First-principles data

We ran PBE on RuIn₃ [P4₂/mnm] (uniaxial [001] strain of +3%) and found that its average volume per atom is 23.2 A^3/atom.
When Ge₇Si [Pmm2] ((100) plane strained biaxially by +3%) is calculated with PBE, the average volume per atom is 24.7 A^3/atom.
When Sc3InN4 [Pm-3m] is calculated with PBEsol, the average volume per atom is 11.5 A^3/atom.
When LaGdB12 [Fm-3m] is calculated with MACE-MPA-0 (machine-learned potential), the average volume per atom is 10.2 A^3/atom.
We ran PET-OMat-S (machine-learned potential) on LuCoFeO4 [R3m] and found that its average volume per atom is 12.4 A^3/atom.
When SnSiWO₆ [R3] (uniaxial [0001] strain of +1.5%) is calculated with PET-OMat-S (machine-learned potential), the average volume per atom is 13.6 A^3/atom.
When Al₃As₂Sb [I-4m2] (uniaxial [001] strain of +0.75%) is calculated with PBE, the average volume per atom is 25.7 A^3/atom.
When Ta₄NbVN₆ [P-6] (7.5 GPa) is calculated with r2SCAN, the average volume per atom is 10.8 A^3/atom.
When Ag₆O₂ClBr [P4/mmm] is calculated with PBE, the average volume per atom is 18.8 A^3/atom.
When TaMo₃S₈ [P-6m2] ((0001) plane strained biaxially by -0.5%) is calculated with GFN1-xTB (tight binding) (remark: doubtful: it relaxed to a cell whose proportions differ from the given one's by over 8%), the average volume per atom is 17.5 A^3/atom.
We ran PBE on Ga₃AlN₄ [Cmmm] and found that its average volume per atom is 9.4 A^3/atom.
When Ga₅AlP₆ [Cm] ((001) plane strained biaxially by +1.5%) is calculated with PBEsol, the average volume per atom is 20.5 A^3/atom.
When Hg3Zn3S5Se [P3m1] (+1% biaxial strain in the (0001) plane) is calculated with PBEsol, the average volume per atom is 23.0 A^3/atom.
We ran PBEsol on YScAlN₃ [Imm2] (4 GPa) and found that its average volume per atom is 11.2 A^3/atom.
We ran PBE on In₃GaN₄ [Pm-3m] and found that its average volume per atom is 12.4 A^3/atom.
We ran PBEsol on CuMg₄As₃ [P-6m2] and found that its average volume per atom is 21.0 A^3/atom.
When RuGe [P6₃/mmc] is calculated with PBEsol, the average volume per atom is 18.1 A^3/atom.
When Sn (tin) [P6₃/mmc] is calculated with PET-OMAD-S (machine-learned potential), the average volume per atom is 34.8 A^3/atom. Experiment gives Sn (I41/amd) a volume of 27.05 Å³/atom (diffraction).
We ran PBEsol on La2RuAlO6 [P4/mmm] and found that its average volume per atom is 11.4 A^3/atom.
When HfCd₂ [P6₃/mmc] ((0001) plane strained biaxially by -2%) is calculated with PBEsol, the average volume per atom is 19.6 A^3/atom.
We ran WC on Co (cobalt) [Fm-3m] and found that its average volume per atom is 10.4 A^3/atom. Experiment gives it a volume of 11.13 Å³/atom (291 K, diffraction).
When Pt₃HgO₆ [Cmmm] is calculated with rSCAN, the average volume per atom is 12.0 A^3/atom.
When Mn₂Fe₃Ni₇ [Fmmm] ((001) plane strained biaxially by -0.5%) is calculated with MACE-MPA-0 (machine-learned potential), the average volume per atom is 11.3 A^3/atom.
When CdZnSeTe [R3m] ((10-10) plane strained biaxially by -2.4%) is calculated with Stillinger-Weber (force field), the average volume per atom is 27.3 A^3/atom.
When BiSb₃SeTe₅ [R3m] (uniaxial [1-100] strain of +1.5%) is calculated with PBE+D3(BJ), the average volume per atom is 31.2 A^3/atom.
We ran PBEsol on In (indium) [Pm-3m] and found that its average volume per atom is 27.3 A^3/atom. Experimentally, In (I4/mmm) has a volume of 26.14 Å³/atom (diffraction).
We ran PBEsol on NbPtNi [Imm2] and found that its average volume per atom is 14.2 A^3/atom.
We ran revPBE+D3(BJ) on CdSe [Fm-3m] (started as rocksalt) and found that its average volume per atom is 22.4 A^3/atom. In experiments on CdSe (P63mc), the volume is 28.05 Å³/atom (diffraction).
When TaMo2N3 [P-6m2] (+2% uniaxial strain along [0001]) is calculated with PBEsol, the average volume per atom is 10.2 A^3/atom.
When ScNbO₄ (scandium niobate) [P-4m2] (10 GPa) is calculated with LAK, the average volume per atom is 10.5 A^3/atom.
We ran SevenNet-0 (machine-learned potential) on Hf6TaNbC8 [C2/m] (-4.5% biaxial strain in the (001) plane) and found that its average volume per atom is 11.6 A^3/atom.
When MnSe₂ (manganese diselenide) [Pnma] is calculated with PBEsol, the average volume per atom is 18.7 A^3/atom. Measurements on MnSe2 (Pa-3) find a volume of 22.02 Å³/atom (diffraction).